Crystal	Symmetry	System	Theory	V/N [Å^3/atom]	measured
strontium lead phosphide (SrPbP)	P4/nmm	-	HSE	30.1	-
CdHgS2	Pmc21	-	MACE-MPA-0 (machine-learned potential)	26.7	-
cubic rubidium tantalate	-	-	GGA-PBEsol	13.1	RbTaO3 (C2/m): volume 16.53 Å³/atom (diffraction)
cesium lithium cadmium oxide (CsLiCdO2)	C2/m	-	r2SCAN+rVV10	16.6	-
palmierite-type Ba3Nb2O8	-	-	SevenNet-0 (machine-learned potential)	18.2	volume 17.29 Å³/atom (diffraction)
8H-silicon carbide	-	+0.5% (0001) biaxial strain	r²SCAN	10.4	unstrained SiC (8-layer polytype, P63mc): volume 10.34 Å³/atom (diffraction)
RbMgInBr6	P312	-	r²SCAN	35.8	-
ScAgCuIn intermetallic	F-43m	-	r²SCAN	17.7	-
NbW4Mo	C2/m	+3% uniaxial strain along [010]	GGA-PBEsol	16.1	-
strontium lead tin oxide (Sr2PbSnO6)	P21/c	at a pressure of 12 GPa	MACE-MPA-0 (machine-learned potential)	13.4	-
titanium carbide (Ti6C)	Cmmm	-	GGA-PBEsol	15.1	-
CoNi intermetallic	Pm-3m	-	HSE	11.5	-
Bi1 Ga2 Rh4 Sb1 Ta4	I-4	-	GGA-PBEsol	18.5	-
WRuAl	I4mm	-	PET-MAD-S 1.6 (machine-learned potential)	14.3	-
potassium lithium vanadium oxide (KLi2VO4)	I-42m	at a pressure of 2.5 GPa	r²SCAN	11.9	-
Ca1 Ge2 Zn2	I4/mmm	-	HSE12	19.6	volume 19.23 Å³/atom (diffraction)